First-principles data

B₄N₃As in Imm2 by GFN1-xTB (tight binding) (remark: doubtful: it relaxed to a cell whose proportions differ from the given one's by over 8%) → V/N 10 Å3/atom
Zn₅S₂Se₃ in I4̄m2 by HSE06 → calculated band gap 2.6 eV [measured: ZnS0.4Se0.6 (alloy, F-43m): band gap 2.83 eV (film, optical transmittance)]
aluminum trichloride (AlCl₃) in R3̄c by r2SCAN → V/N 20 Å3/atom [measured: AlCl3 (C2/m): volume 22.09 Å³/atom (diffraction)]
Cu₃Au in Pm3̄m, on the lattice of AuAg3 by PBEsol → mean nearest-neighbour (NN) spacing 2.867 Å, average Cu-site bond length (12 nearest neighbors) 2.867 Å